crystal	space group	system	theory	remark	result	observed
orthorhombic Ag1 Cu1 I3 K1	Pmm2	-	DFT-PBE	-	calculated energy band gap 1.45 eV	-
CdO	F-43m	+1.5% biaxial strain in the (001) plane	WC	without LO-TO splitting	ω_max(Γ) 342 cm^-1	unstrained CdO (rocksalt, Fm-3m): highest zone-centre phonon 262 cm⁻¹ (infrared measurements)
tetragonal As1 Cu2 F1	P-4m2	-	revPBE	-	E_form -0.38 eV/atom	-
monoclinic Ge1 O8 Si3	C2	at 8 GPa	DFT-PBEsol	-	distance from Si to its farthest first-shell neighbor 1.627 angstrom; dilatation ΔV/V -23.62 %	-
LiNbO2	P63/mmc	+2% biaxial strain in the (11-20) plane, other dimensions held	HSE06@PBE	-	calculated energy band gap 2.23 eV	-
Zr2TiPdSi4	Pm	+3% uniaxial strain along [001]	DFT-r2SCAN	-	calculated energy band gap 0.00 eV	-
orthorhombic Nb1 Ni3	Pmmn	-3% biaxial strain in the (001) plane	DFT-PBE	-	distance from Nb to its farthest first-shell neighbor 2.684 angstrom; lattice strain perpendicular to the (001) planes 2.958 %	-
S2 Sn1	-	two-dimensional structure	DFT-r2SCAN	-	ionisation energy 7.14 eV	-
monoclinic Mg4 Se3 Te1	Cm	-	DFT-PBE	doubtful	harmonic average of the effective mass of holes over crystal directions 0.539 m_0	-
GaHfN2F	P-6m2	-	DFT-PBE	-	harmonic average of the effective mass of holes over crystal directions 0.262 m_0	-
TiCo2Ta	P4/mmm	-	DFT-PBE	-	magnetic moment 0.00 Bohr magnetons per atom	-
Ta3AlC2 MAX phase	-	-	DFT-PBE	-	E_form -0.63 eV/atom	-
hexagonal Cu1 S3 Sr2	P-6	-	DFT-PBE	-	mean atomic volume 31.3 Å^3/atom	-
monoclinic Ge2 Hf1 Ti1	P21/m	-	DFT-PBEsol	-	average of the 9 shortest interatomic distances from the Ge site 2.703 angstrom	-
tetragonal Al1 Lu2 O6 Sc1	I4/m	-	DFT-r2SCAN	-	mean atomic volume 11.0 Å^3/atom	-
orthorhombic Al2 B2 N3 P1	Pmm2	-	MS2	-	E_form -0.67 eV/atom	-
monoclinic Al1 B2 N3	Cm	at 2 GPa	DFT (LDA)	-	mean atomic volume 8.6 Å^3/atom	-
Cd1 Te1	-	+2.4% uniaxial strain along [001]	rSCAN	-	calculated min. direct gap 1.046 eV	unstrained Cd1 Te1 (F-43m): band gap 1.5 eV (bulk)
KAg2NbS4	I-42m	-	PET-OMAD-S (machine-learned potential)	doubtful: it relaxed to a cell whose proportions differ from the given one's by over 8%	mean atomic volume 23.9 Å^3/atom	-
tetragonal Hf1 O6 Pb2 Ti1	P4/mmm	-	HSE03	-	calculated energy band gap 2.61 eV	-
orthorhombic H4 Li3 Na1	Pmmm	+1.5% biaxial strain in the (100) plane	HSE06@PBE	-	calculated min. direct gap 4.495 eV	-
orthorhombic Al8 Cu2 Ir1 Pt1	C222	-	MACE-MPA-0 (machine-learned potential)	-	modulus of rigidity (Hill average) 52.50 GPa; Hill-averaged Young's modulus 140.9 GPa	-
cubic Cr1 Te2	Pa-3	spins alternating (111) planes	DFT-PBEsol	-	average DOS within approximately ±0.4 eV of the Fermi level 0.700 states/eV per atom; maximum local spin moment 2.610 μ_B; E − E(FM start) 63.93 meV per Cr atom	-
1T-HfSe2	P-3m1	at 2 GPa	PBE+D3(BJ)	-	lowest zone-center optical phonon frequency (negative if imaginary) 105.2 cm^-1	-